First-principles data

compound, symmetry, theory, remark, result, experiment
orthorhombic BaLaAuS3, Cmcm, r2SCAN and r2SCAN+rVV10, -, optical dielectric constant 6.39; ε_ion 12.3; RI 2.53; optical anisotropy Δn 0.197; below-gap reflectance 0.188; electronic contribution to the polarizability 23.5 Å³ per formula unit, -
tetragonal B4CO4, I-4, r²SCAN, -, optical dielectric constant 3.63; ε_ion 3.89; RI 1.91; optical anisotropy Δn 0.011; below-gap reflectance 0.097; electronic contribution to the polarizability 6.69 Å³ per formula unit, -
cubic Mg4P6N12Se, I-43m, HSE, -, optical dielectric constant 3.68; RI 1.92; optical anisotropy Δn 0.000; below-gap reflectance 0.099; electronic contribution to the polarizability 32.5 Å³ per formula unit, -
monoclinic mercury(II) cyanamide, P2_1/c, r2SCAN and r2SCAN+rVV10, -, optical dielectric constant 4.56; ε_ion 6.67; RI 2.14; optical anisotropy Δn 0.736; below-gap reflectance 0.131; electronic contribution to the polarizability 7.78 Å³ per formula unit, -
triclinic Li3Ga(BO3)2, P-1, r²SCAN, -, optical dielectric constant 2.67; ε_ion 3.61; RI 1.63; optical anisotropy Δn 0.080; below-gap reflectance 0.058; electronic contribution to the polarizability 9.93 Å³ per formula unit, -
monoclinic CaScAlSiO6, C2, r²SCAN, -, optical dielectric constant 3.17; ε_ion 6.51; RI 1.78; optical anisotropy Δn 0.021; below-gap reflectance 0.079; electronic contribution to the polarizability 11.7 Å³ per formula unit, -
NiMn2(PO4)3, C2, r2SCAN+U and HSE06, -, optical dielectric constant 3.82; ε_ion 5.05; RI 1.95; optical anisotropy Δn 0.046; below-gap reflectance 0.104; electronic contribution to the polarizability 24.1 Å³ per formula unit, -
beta-tin(II) sulfide, Cmcm, r2SCAN and r2SCAN+rVV10, has imaginary modes, optical dielectric constant 16.6; RI 4.07; optical anisotropy Δn 1.029; below-gap reflectance 0.367; electronic contribution to the polarizability 9.55 Å³ per formula unit; highest polar LO phonon frequency 295 cm⁻¹, "SnS (Pnma): electronic permittivity 19 (single crystal, along b, 300 K, oscillator fit to polarised far-infrared reflectivity); SnS (orthorhombic): refractive index 3.6 (single crystal, infrared, extrapolated to zero wavelength, excluding lattice and free-carrier parts, infrared reflection)"
Ba3In2WO9, Immm, HSE, -, optical dielectric constant 4.22; RI 2.05; optical anisotropy Δn 0.004; below-gap reflectance 0.119; electronic contribution to the polarizability 26.8 Å³ per formula unit, -
monoclinic SrAgScSe3, P2_1/m, r²SCAN, -, optical dielectric constant 7.24; ε_ion 10.3; RI 2.69; optical anisotropy Δn 0.243; below-gap reflectance 0.210; electronic contribution to the polarizability 23.7 Å³ per formula unit, -
rhombohedral cesium iodate, R3m, HSE, -, optical dielectric constant 3.07; RI 1.75; optical anisotropy Δn 0.111; below-gap reflectance 0.075; electronic contribution to the polarizability 10.0 Å³ per formula unit, -
orthorhombic Sr2FeO3, Immm, HSE, -, optical dielectric constant 4.16; RI 2.04; optical anisotropy Δn 0.180; below-gap reflectance 0.117; electronic contribution to the polarizability 11.0 Å³ per formula unit, -